How well do first-principles methods describe NaEr(PO4)F (C2/m)?

Volume
- calculated, r2SCAN meta-GGA: 11.71 Å³/atom
- lab: 11.95 Å³/atom (diffraction)